Simulation summary

WN [C2/m]
functional: DFT (PBEsol)
atomic volume: 10.7 Å³/atom
experiment: WN (P-6m2): volume 10.23 Å³/atom (diffraction)

SrAl2TiO6 [R32, #155], 7.5 GPa
functional: PW91
atomic volume: 9.9 Å³/atom

Li2InAlSe4 [I-4, #82]
functional: PET-MAD-S 1.6 (machine-learned potential)
atomic volume: 24.8 Å³/atom

Cd2HgS3 [Imm2, #44], (001) plane strained biaxially by -2.25%
functional: MACE-MPA-0+D3(BJ) (machine-learned potential)
atomic volume: 25.3 Å³/atom

MgLu2O4 [I4/mmm], at 6 GPa
functional: DFT (LDA)
atomic volume: 10.5 Å³/atom

TaNbN2 [Cm, #8]
functional: DFT (r2SCAN)
atomic volume: 13.0 Å³/atom

Al3B5N8 [P3m1, #156], 2 GPa
functional: PBE+D3(BJ)
atomic volume: 9.5 Å³/atom

TiSiO4 [P2_1/c, #14]
functional: PBEsol+U
atomic volume: 9.2 Å³/atom

In3AsSb2 [Imm2, #44]
functional: r²SCAN+D3(BJ)-ATM
atomic volume: 32.5 Å³/atom

TlBiSe2 [R-3m, #166], 3 GPa
functional: LAK
atomic volume: 30.3 Å³/atom

InGa2PBi2 [I-4m2, #119], (001) plane strained biaxially by -1.5%
functional: DFT (PBEsol)
atomic volume: 28.8 Å³/atom

α-GeTe [R3m]
functional: DFT (PBEsol)
atomic volume: 26.2 Å³/atom
experiment: GeTe (Fm-3m): volume 27.27 Å³/atom (diffraction)